Simulation summary

VNbO4 (Cmmm) by PBEsol => density of states within about 0.2 eV of the Fermi level 0.564 states/eV per atom, spin polarisation near the Fermi level 82.70 %, largest spin moment on one atom 1.485 μB
AlGaNAs (Pmm2) by PET-OMAD-S (machine-learned potential) => volume 16.1 Å³/atom
Mg3ZnCd2S3Se3 (Cm), -1.5% uniaxial strain along [010] by PBE => hole mass (harmonic mean over directions) 0.415 m_e, energy relative to the unstrained cell 1.031 meV/atom, uniaxial stress, positive in tension -0.818 GPa
Sn6CdCaS8 (P-42m) by PBE => energy of formation -0.42 eV/atom
GeSi4C5 (I-4m2) by PBEsol => shear modulus (Hill average) 178.4 GPa, Young's modulus (Hill average) 419.1 GPa, elastic constant C11 487.7 GPa, elastic constant C12 24.10 GPa, elastic constant C13 133.7 GPa
Al2TiBiO6 (R3) by HSE06 => net moment 0.10 μB/atom
GeSb2Se4, two-dimensional crystal by LDA (remark: doubtful) => electron affinity 5.65 eV
Pt2Mo-type VNi2 (Immm), -2% uniaxial strain along [100] by PBEsol (remark: without LO-TO splitting) => top optical phonon 284 cm-1
B2 nickel monoaluminide, uniaxial [001] strain of +3.6% by EAM (force field) (remark: without LO-TO splitting) => top optical phonon 329 cm-1
PdPt4 (C2/m), biaxial ε∥ = +0.5%, (001) plane by EAM (force field) => energy relative to the unstrained cell 0.647 meV/atom, mean in-plane stress, positive in tension 1.353 GPa
Ga3AlAs4 (P-4m2) by PBEsol => energy of formation -0.34 eV/atom
HgMg5O6 (C2/m) by PBE => energy of formation -2.20 eV/atom
Li2CdPb (F-43m) by r2SCAN => volume 20.6 Å³/atom; vs experiment: volume = 19.97 Å³/atom (diffraction)
Co7Rh3 (P3m1), biaxial ε∥ = -2%, (0001) plane by PBEsol (remark: doubtful) => energy relative to the unstrained cell 17.11 meV/atom
ordered Ga0.5Sc0.5N (P3m1), at the lattice parameters of GaAlN2 by PBEsol => calculated smallest direct gap 3.121 eV
ordered GaTe0.25Se0.5S0.25 (R3m) by PBE+D3(BJ) => density 4.989 g/cm³, mean distance to the nearest neighbour 2.466 Å, lattice constant a 3.810 Å, lattice constant c 47.37 Å, mean distance from the Ga site to its 4 nearest neighbours 2.484 Å